First-principles data

Formula & Space group & Method & Bulk modulus [GPa] & measured \\
\hline
Bi₂Te & I4₁/amd & r2SCAN+rVV10 & 49 & - \\
Ga₂Mg₂Se₅ & P3̄m1 & r2SCAN+rVV10 & 40 & - \\
Cs2KTlF6 & Fm-3m & r2SCAN meta-GGA & 35 & - \\
PtNb₃C & Cmcm & r2SCAN meta-GGA & 234 & - \\
Ga₁₆Pt₇Zr₆ & Fm3̄m & r2SCAN meta-GGA & 135 & - \\
Li2Si & R-3m & r2SCAN meta-GGA & 34 & - \\
La8GeAs3Se4 & R-3m & r2SCAN+rVV10 & 71 & - \\
Li₃As (lithium arsenide) & P6₃/mmc & r2SCAN meta-GGA & 37 & - \\
SrMnSn & P4/nmm & r2SCAN meta-GGA & 42 & - \\
PdCoNb & Cmcm & r2SCAN meta-GGA & 193 & - \\
Ga₃IrZr₂ & P6₃/mmc & r2SCAN meta-GGA & 154 & - \\
Pd₁₂TiMg₃ & P4/mmm & r2SCAN meta-GGA & 152 & - \\
LaPd4Ag & F-43m & r2SCAN meta-GGA & 126 & - \\
PtIrLa & Imma & r2SCAN meta-GGA & 173 & - \\
pyrochlore dysprosium stannate & - & r2SCAN meta-GGA & 190 & - \\
Mg2RhTe & Cmcm & r2SCAN meta-GGA & 69 & - \\
orthorhombic nickel diselenide & - & r2SCAN meta-GGA & 78 & - \\
Al₅Ag₅Sr₂ & Amm2 & r2SCAN meta-GGA & 64 & - \\
Ir₄FeTi₅ & P4/mmm & r2SCAN meta-GGA & 212 & - \\
K₂Cd(SeO₄)₂·2H₂O & P1̄ & r2SCAN meta-GGA & 34 & - \\
NiMg₂As₂ & P6₃/mmc & r2SCAN meta-GGA & 85 & - \\
ScFeBa₂O₆ & Fm3̄m & r2SCAN+U & 150 & - \\
α-VO₄Te & P2₁/c & r2SCAN+U & 78 & - \\
rhombohedral yttrium oxychloride & - & r2SCAN+rVV10 & 43 & - \\
Al₄Mg₃Ge₂ & P6̄2m & r2SCAN meta-GGA & 70 & - \\
YCaSeS & R3m & r2SCAN meta-GGA & 72 & - \\
filled beta-Mn-type Pd₂Mo₃N & - & r2SCAN meta-GGA & 287 & bulk modulus 333 GPa (cubic, 300 K, high-pressure powder XRD in diamond-anvil cell) \\
Y₂LaC₆ & C2/m & r2SCAN meta-GGA & 110 & - \\
PtTi₃C & Imma & r2SCAN meta-GGA & 194 & - \\
Ca2Ni4GaP3 & P-4m2 & r2SCAN meta-GGA & 125 & - \\
ScTaO₄ (scandium tantalate) & C2/c & r2SCAN meta-GGA & 173 & - \\
Zr₂ScBa₃O₉ & P3̄m1 & r2SCAN meta-GGA & 148 & - \\